First-principles data

IrSF [R$\bar{3}$m, #166]
functional: r2SCAN+rVV10
volume: 15.8 Å3/atom

VCrGe$_2$ [C2/m, #12]
functional: DFT-r2SCAN
volume: 15.6 Å3/atom

Li$_{14}$MgF$_{16}$ [I4/mmm, #139]
functional: DFT-r2SCAN
volume: 8.4 Å3/atom

Ni$_4$PdPt [Amm2, #38]
functional: DFT-r2SCAN
volume: 12.2 Å3/atom

NbCoB [Pnma]
functional: DFT-r2SCAN
volume: 10.8 Å3/atom

rock-salt lead selenide
functional: r2SCAN+rVV10
volume: 28.9 Å3/atom
experimental value: volume = 28.45 Å³/atom (120 K, diffraction)

Mn$_3$HTe$_2$Br [P222$_1$, #17]
functional: HSE06+D3
volume: 23.0 Å3/atom

Mn13Pd7Zn [C2]
functional: DFT-r2SCAN
volume: 14.7 Å3/atom

CrVTe$_4$ [P2/m, #10]
functional: r2SCAN+rVV10
volume: 25.5 Å3/atom

Ba$_2$SnMo$_2$N$_4$ [I4/mmm, #139]
functional: DFT-r2SCAN
volume: 18.4 Å3/atom

Al$_2$RhSe$_4$Br [P2$_1$/c, #14], treated as non-magnetic
functional: r2SCAN+rVV10
volume: 22.4 Å3/atom

Ag$_2$Hg$_2$GeO$_5$ [C2, #5]
functional: DFT-r2SCAN
volume: 15.3 Å3/atom